| Crystal | Symmetry | Case | measured | Theory | Directionally averaged hole effective mass (harmonic mean) [mₑ] |
|---|---|---|---|---|---|
| cubic CsPbBr$_3$ | #221 | with the lattice vectors of CsPbI$_3$ | unstrained CsPbBr3 (Pnma): hole mass = 0.24 m_e (single crystal, angle-resolved photoelectron spectroscopy) | DFT-LDA | 0.212 |
| trigonal ordered Hf$_{0.5}$Zr$_{0.5}$S$_{0.75}$Se$_{1.25}$ | #156 | - | - | r²SCAN | 0.284 |